First-principles data

[PBEsol] Sc2InAlN4 [Cmmm, no. 65] (remark: doubtful): mean electronic dielectric constant ε_∞ = 9.694, isotropic average of the lattice thermal conductivity tensor at 300 K = 9.956 W/(m·K), isotropic average of the lattice thermal conductivity tensor at 300 K in the absence of isotopic disorder = 9.960 W/(m·K), polarization-averaged long-wavelength refractive index = 3.114
[PBEsol] NaKAuAs [Ama2, no. 40] (remark: doubtful): mean electronic dielectric constant ε_∞ = 9.812, polarization-averaged long-wavelength refractive index = 3.132
[N12] defect stannite ZnIn2Se4 [I-42m] (remark: doubtful): mean electronic dielectric constant ε_∞ = 7.497, polarization-averaged long-wavelength refractive index = 2.738; vs expt.: ZnIn2Se4 (I-4): electronic permittivity = 6.84 (film, nanostructure, transmittance and reflectance)
[PBEsol] Li2CaMgCl6 [R3, no. 146]: mean electronic dielectric constant ε_∞ = 3.017, polarization-averaged long-wavelength refractive index = 1.737, double refraction (n_e − n_o) = 0.001
[PBEsol] ordered Zn0.25Cd0.75S [I-42m, no. 121] (remark: doubtful): mean electronic dielectric constant ε_∞ = 6.359, polarization-averaged long-wavelength refractive index = 2.522
[PBEsol] BeZn2STe2 [Imm2] (remark: doubtful): mean electronic dielectric constant ε_∞ = 7.877, polarization-averaged long-wavelength refractive index = 2.807
[HLE16] Li3TaSSe3 [R3m]: mean electronic dielectric constant ε_∞ = 2.821, polarization-averaged long-wavelength refractive index = 1.680, double refraction (n_e − n_o) = -0.035
[PBEsol] Be2CuInTe4 [I-42m] (remark: doubtful): mean electronic dielectric constant ε_∞ = 9.955, polarization-averaged long-wavelength refractive index = 3.155
[PBEsol] BeCd2Te3 [P3m1, no. 156], (0001) in-plane biaxial strain of +2.4% (remark: doubtful): mean electronic dielectric constant ε_∞ = 8.456, polarization-averaged long-wavelength refractive index = 2.908
[PBEsol] KRb2Cu3As2 [R-3m, no. 166]: mean electronic dielectric constant ε_∞ = 7.471, polarization-averaged long-wavelength refractive index = 2.733
[PBEsol] Na2Al2Se3S [P1, no. 1]: mean electronic dielectric constant ε_∞ = 4.939, polarization-averaged long-wavelength refractive index = 2.222
[PBEsol] Li2AgPSe2S2 [Fmm2]: mean electronic dielectric constant ε_∞ = 6.355, polarization-averaged long-wavelength refractive index = 2.521